Computed values

With r²SCAN, we obtain for bixbyite In2O3 (Ia-3) (-1.5% biaxial strain in the (111) plane) a softest optical mode frequency at q = 0 (negative if unstable) of 96.69 1/cm, an average ε_∞ of 4.272 and a n_∞ (orientational average) of 2.067. In the lab, unstrained In2O3 (Ia-3) shows an electronic permittivity of 3.95 and a refractive index of 1.9985 (minimum-deviation prism). Calculations on RbCa2Cl5 (Immm, orthorhombic) (+2.4% shear strain between [010] and [100]) with r²SCAN yield a softest optical mode frequency at q = 0 (negative if unstable) of 42.59 1/cm. Calculations on K3Ta2BiO9 (P-3m1, trigonal) with r2SCAN+D3(BJ)-ATM yield a softest optical mode frequency at q = 0 (negative if unstable) of 137.1 1/cm, an average ε_∞ of 4.921, a n_∞ (orientational average) of 2.218 and a n_e − n_o of -0.008. Calculations on Sr2SH2 (I4/mmm) (on the lattice of Ba2SH2) with r²SCAN yield a softest optical mode frequency at q = 0 (negative if unstable) of 15.15 1/cm. With GGA-PBEsol, we obtain for Ca2O2Cl3 (C2/m) (-3% uniaxial strain along [100], other dimensions held) a softest optical mode frequency at q = 0 (negative if unstable) of 89.71 1/cm. With r²SCAN, we obtain for PtZnIn (F-43m, cubic) a softest optical mode frequency at q = 0 (negative if unstable) of 133.1 1/cm and an electron MFP at 300 K of 13.72 nm. With r²SCAN, we obtain for Fe2GaV (Fm-3m) (-2.25% biaxial strain in the (001) plane, other dimensions held) a softest optical mode frequency at q = 0 (negative if unstable) of 243.9 1/cm. Calculations on SrZn2GaSi (I4mm, tetragonal) with r²SCAN yield a softest optical mode frequency at q = 0 (negative if unstable) of 83.11 1/cm. Calculations on Sr2Mg2SiGe (Pmc21, orthorhombic) with MACE-MPA-0 (machine-learned potential) yield a softest optical mode frequency at q = 0 (negative if unstable) of 78.39 1/cm. With GGA-PBEsol, we obtain for Cu2HgPbS2Se2 (Fmm2, orthorhombic) (remark: metallic, and in good metals electrons carry most of the heat; the lattice part leaves out scattering by electrons, so may be too high) a softest optical mode frequency at q = 0 (negative if unstable) of 42.06 1/cm, an orientation-averaged phonon thermal conductivity at 300 K of 2.206 W/(m·K) and a direction-averaged lattice contribution to the thermal conductivity at 300 K with every element isotopically pure of 2.217 W/(m·K). Calculations on MgCdZnSe3 (P3m1, trigonal) with GGA-PBEsol yield a softest optical mode frequency at q = 0 (negative if unstable) of 37.90 1/cm. Calculations on LiZnNO4 (I-4, tetragonal) with AM05 yield a softest optical mode frequency at q = 0 (negative if unstable) of 115.8 1/cm. Calculations on VC2 (P6/mmm) (on the lattice of VB2) with HSE (remark: doubtful) yield a softest optical mode frequency at q = 0 (negative if unstable) of -576.6 1/cm. With LDA, we obtain for delafossite PdCoO2 a softest optical mode frequency at q = 0 (negative if unstable) of 160.6 1/cm. Calculations on YRhZn (Cmcm, orthorhombic) with PET-OMAD-S (machine-learned potential) yield a softest optical mode frequency at q = 0 (negative if unstable) of 97.27 1/cm. Calculations on Hg4CdSeTe4 (R3m, rhombohedral) with PET-OMat-S+D3(BJ) (machine-learned potential) yield a softest optical mode frequency at q = 0 (negative if unstable) of 15.06 1/cm.